DFT results

A sheet of Bi1 Cl4 Li1 (C2/m, No. 12) (1L) was studied in PBE0@PBE, where its calculated lowest direct bandgap equals 4.859 eV. ordered AgBr$_{0.5}$I$_{0.5}$(100) surface (C2/m, No. 12) (6.4-Å-thick slab) was studied in GGA-PBE (remark: doubtful: the cells may differ in a second way, such as a distortion that only some of them made, so their differences needn't come from the stated change), where its calculated lowest direct bandgap equals 0.862 eV. Experiment gives HfO2 (monoclinic, P21/c) a smallest direct gap of 5.61 eV (powder, 300 K, diffuse reflectance). Within r²SCAN, tetragonal HfO$_2$ is found to have a calculated lowest direct bandgap of 5.222 eV. As measured, bulk GaN (zinc blende, F-43m) has a band gap of 3.28 eV (direct). zinc-blende GaN(110) surface (11.1-Å-thick slab) was studied in PBE0@PBE, where its calculated lowest direct bandgap equals 3.493 eV. Measurements on AlSb (F-43m) find a smallest direct gap of 2.22 eV (single crystal, 300 K, p-type, electroreflectance). Within HSE, B3 AlSb(110) surface (8.8-Å-thick slab) is found to have a calculated lowest direct bandgap of 1.940 eV. The (11-20) surface of GaAlN2 (R3m) (4.7 Å film) was studied in PBE0@PBE, where its calculated lowest direct bandgap equals 3.389 eV. Ga1 Nb1 O4(100) surface (I$\bar{4}$m2, No. 119) (7.6-Å-thick slab) was studied in GGA-PBEsol, where its calculated lowest direct bandgap equals 3.193 eV. Measurements on bulk PbS (rocksalt, Fm-3m) find a smallest direct gap of 0.41 eV (300 K). The (001) surface of galena (PbS) (Fm-3m) (12.0 Å film) was studied in AM05, where its calculated lowest direct bandgap equals 1.233 eV. When B1 N1 (hexagonal (layered), P63/mmc) is measured, the smallest direct gap is 6.42 eV (film, 300 K, photocurrent excitation spectroscopy). B1 N1(110) surface (F$\bar{4}$3m, No. 216) (5.1-Å-thick slab) was studied in HSE06@PBE, where its calculated lowest direct bandgap equals 4.876 eV. When BP (F-43m) is measured, the smallest direct gap is 4.25 eV (film, photo- and electroreflectance). A sheet of BP (P63/mmc) (2 layers) was studied in DFT-LDA, where its calculated lowest direct bandgap equals 0.307 eV. Within r2SCAN+D3(BJ), ordered Al$_{0.25}$In$_{0.75}$Se (P1, No. 1) is found to have a calculated lowest direct bandgap of 1.901 eV. Within GGA-PBEsol, Cd3 Se2 Te1(110) surface (Cmc2$_1$, No. 36) (13.0-Å-thick slab) is found to have a calculated lowest direct bandgap of 1.214 eV. Within HSE06@PBE, As1 Ga3 P2(11$\bar{2}$0) surface (P3m1, No. 156) (3.9-Å-thick slab) is found to have a calculated lowest direct bandgap of 2.680 eV. rock-salt LiH(001) surface (16.1-Å-thick slab) was studied in revPBE, where its calculated lowest direct bandgap equals 2.807 eV. S5 Se1 W3 (Cm, No. 8) was studied in HSE06@PBE, where its calculated lowest direct bandgap equals 2.297 eV. Se2 Sn3 Te1(11$\bar{2}$0) surface (P$\bar{3}$m1, No. 164) (8.7-Å-thick slab) was studied in HSE06@PBE, where its calculated lowest direct bandgap equals 1.251 eV. The (11-20) surface of WAlN2 (P3m1) (5.9 Å film) was studied in AM05, where its calculated lowest direct bandgap equals 0.405 eV. Experiment gives GaSe (R3m) a band gap of 2.3 eV (film, doped, 3 layers, 77 K, Scanning tunnelling spectroscopy). A sheet of 3R-GaSe (1L) was studied in HSE06@PBE, where its calculated lowest direct bandgap equals 2.958 eV. As1 Ga1 In1 Sb1(11$\bar{2}$0) surface (R3m, No. 160) (6.5-Å-thick slab) was studied in GGA-PBEsol, where its calculated lowest direct bandgap equals 0.489 eV. Measurements on Ga0.5In0.5As (alloy, F-43m) find a band gap of 0.72 eV (polycrystal, 300 K, direct, n = 5e16 to 2.5e18 cm-3, photoconductivity). Within GGA-PBEsol, the (100) surface of InGaAs2 (Pmn21) (6.2 Å film) is found to have a calculated lowest direct bandgap of 0.460 eV. zinc-blende SnC(110) surface (film thickness: 3.6 Å, termination: H) was studied in PBE0@PBE, where its calculated lowest direct bandgap equals 4.872 eV. In experiments on bulk InS (Pnnm), the smallest direct gap is 2.44 eV (single crystal, 300 K, optical measurements). A sheet of InS (P63/mmc) (3 layers) was studied in PBE0@PBE, where its calculated lowest direct bandgap equals 2.579 eV. Hf1 O8 Si2 Th1(100) surface (I$\bar{4}$m2, No. 119) (3.4-Å-thick slab) was studied in HSE, where its calculated lowest direct bandgap equals 5.308 eV. In experiments on bulk SnS2 (CdI2 type, P-3m1), the smallest direct gap is 2.88 eV (single crystal, forbidden direct transitions, optical absorption). Within PBE+D3, a sheet of 2H-SnS$_2$ (P$\bar{3}$m1, No. 164) (N = 3 layers) is found to have a calculated lowest direct bandgap of 1.735 eV. vacancy-ordered double perovskite Cs$_2$SnI$_6$(111) surface (13.9-Å-thick slab) was studied in PBE0@PBE, where its calculated lowest direct bandgap equals 1.927 eV. When Ga0.5Al1.5O3 (alloy, R-3c) is measured, the band gap is 7.88 eV (film, XPS energy-loss onset). Within r²SCAN, ordered Ga$_{0.5}$Al$_{1.5}$O$_3$(11$\bar{2}$0) surface (R$\bar{3}$, No. 148) (4.9-Å-thick slab) is found to have a calculated lowest direct bandgap of 4.169 eV. A sheet of Hf1 S1 Se1 (P2$_1$/m, No. 11) (1L) was studied in PBE+D3(BJ), where its calculated lowest direct bandgap equals 0.806 eV. Within PBE+D3(BJ), S1 Sb2 Se1 Te1 (Pm, No. 6) (remark: doubtful: the gap is so narrow that the bands may be crossed or inverted) is found to have a calculated lowest direct bandgap of 0.281 eV. When AlN (P63mc) is measured, the band gap is 6.23 eV (wurtzite, direct). wurtzite AlN (P63mc) was studied in HSE06@PBE, where its calculated lowest direct bandgap equals 5.356 eV. Within vdW-DF-cx, C1 Ge3(11$\bar{2}$0) surface (P3m1, No. 156) (3.6-Å-thick slab) is found to have a calculated lowest direct bandgap of 0.428 eV. Measurements on bulk AgBr (phase not stated) find a smallest direct gap of 4.44 eV (4.2 K, exciton peak plus binding energy, optical absorption). Within HSE06@PBE, the (001) surface of rock-salt AgBr (Fm-3m) (5.8 Å film) is found to have a calculated lowest direct bandgap of 3.388 eV. A sheet of Sb4Se3Te3 (Cm) (2 layers) was studied in HSE06@PBE, where its calculated lowest direct bandgap equals 0.599 eV.